Calculated properties

Calculations on Cu2S2SiTe (No. 44) (pressure: 12 GPa) with DFT-HSE06 yield a calculated minimum direct band gap of 1.886 eV.
Calculations on BeBr5CsMg (No. 1) (lattice fixed to that of CsMgBeCl5) with DFT-HSE06 yield a calculated minimum direct band gap of 5.660 eV.
With LMBJ, we obtain for AlN2Sc (No. 123) (pressure: 8 GPa) a calculated minimum direct band gap of 1.667 eV.
With DFT (LDA), we obtain for H3Na2Rb (No. 71) a calculated minimum direct band gap of 2.858 eV.
With B3LYP, we obtain for As3Ga4In3P4 (No. 160) a calculated minimum direct band gap of 1.154 eV.
Calculations on Pb3O4 (trilead tetraoxide) (No. 55) (uniaxial strain ε = +4.5% along [010]) with DFT-HSE06 yield a calculated minimum direct band gap of 2.543 eV.
Calculations on BeCdSeTe (Pmm2) (+0.5% uniaxial strain along [001]) with rMS-RPBEl yield a calculated minimum direct band gap of 1.254 eV.
Calculations on N3WY (No. 161) (uniaxial strain ε = -2% along [11-20]) with DFT-HSE06 yield a calculated minimum direct band gap of 2.500 eV.
Calculations on F3H2P (No. 63) (pressure: 0.5 GPa) with optB88-vdW yield a calculated minimum direct band gap of 6.418 eV.
Calculations on Bi2GeSe4 (No. 166) (pressure: 1 GPa) with DFT (LDA) (remark: doubtful: the gap is so narrow that the bands may be crossed or inverted) yield a calculated minimum direct band gap of 0.049 eV.
Calculations on AuGaS4Sn (No. 82) with RS-DDH yield a calculated minimum direct band gap of 1.844 eV.
With MS2, we obtain for C4Si3Ti (No. 115) (pressure: 8 GPa) a calculated minimum direct band gap of 1.584 eV.
In the lab, unstrained TiO2 (anatase, I41/amd) shows a smallest direct gap of 3.5 eV. Calculations on baddeleyite titanium(IV) oxide (+3% biaxial strain in (001), no Poisson relaxation) with B3PW91 yield a calculated minimum direct band gap of 4.218 eV.
With DFT-HSE06, we obtain for L21 AlNbRu2 ((001)-plane biaxial strain: +1.5%) (remark: doubtful) a calculated minimum direct band gap of 0.527 eV.
Calculations on BrTeTl3 (No. 12) ((100)-plane biaxial strain: -3%) with DFT-HSE06 yield a calculated minimum direct band gap of 1.468 eV, a strain energy per atom of 4.789 meV per atom and an average in-plane stress (tensile positive) of -0.697 GPa.
With MS2, we obtain for marcasite-type ruthenium diarsenide (uniaxial strain ε = +1% along [001]) a calculated minimum direct band gap of 0.963 eV.
With DFT-HSE06, we obtain for marcasite-type FeSe2 (Pnnm) a calculated minimum direct band gap of 2.223 eV.
With M06-SX, we obtain for β-copper aluminum dioxide a calculated minimum direct band gap of 2.493 eV.
Calculations on InN2Sc (No. 59) (uniaxial strain ε = -2% along [001]) with mBJ yield a calculated minimum direct band gap of 3.090 eV.
When BPS4 (alloy, Ibam) is measured, the band gap is 3.3 eV (UV-vis-NIR spectroscopy). With HSE06+D3, we obtain for BPS4 (boron thiophosphate) (No. 23) (remark: doubtful: it relaxed to a cell whose proportions differ from the given one's by over 8%) a calculated minimum direct band gap of 3.772 eV.
Calculations on Al3PAs2 (Imm2) (at 4 GPa) with MN12-SX yield a calculated minimum direct band gap of 2.300 eV.
Calculations on KH3N3C3O3Cl (No. 160) with OFR2 yield a calculated minimum direct band gap of 4.785 eV.
Measurements on unstrained ZnO (P63mc) find a band gap of 3.37 eV (powder, 10 K, photoluminescence). Calculations on rock-salt zinc monoxide (No. 225) (uniaxial strain ε = +1.5% along [001]) with DD-r²SCANH yield a calculated minimum direct band gap of 4.350 eV.
Calculations on Ga3AlP2N2 (Cmm2) with DFT-HSE06 yield a calculated minimum direct band gap of 0.489 eV.
With DFT-PBEsol, we obtain for Ga2BP3 (Imm2) a calculated minimum direct band gap of 1.027 eV.
With DD-r²SCANH, we obtain for CsKCa2As2 (P4mm) a calculated minimum direct band gap of 2.697 eV.
As measured, unstrained GaN (cubic, F-43m) has a band gap of 3.3 eV. With revPBE0, we obtain for zinc-blende gallium mononitride (uniaxial strain ε = +1.5% along [111]) a calculated minimum direct band gap of 3.604 eV.
Experimentally, PbS0.5Se0.5 (alloy, Fm-3m) at ambient pressure has a band gap of 0.33 eV (300 K). Calculations on Pb2SSe (No. 141) (pressure: 1 GPa) with r²SCAN+rVV10 yield a calculated minimum direct band gap of 0.499 eV.
Calculations on AlGaN2 (No. 160) with DFT-HSE06 yield a calculated minimum direct band gap of 3.908 eV.
With DFT-HSE06, we obtain for ScInGa2N4 (P2/m) (+2% uniaxial strain along [001]) a calculated minimum direct band gap of 1.976 eV.
With evGW0@PBEsol, we obtain for SeO2 (selenious anhydride) (No. 135) (shear strain of +2.25% between the [110] and [001] directions) a calculated minimum direct band gap of 5.889 eV.
With DFT-HSE06, we obtain for O6PbSc2Sn (No. 146) ((0001)-plane biaxial strain: +2%) a calculated minimum direct band gap of 3.445 eV, a strain energy per atom of 10.15 meV per atom and an average in-plane stress (tensile positive) of 6.166 GPa.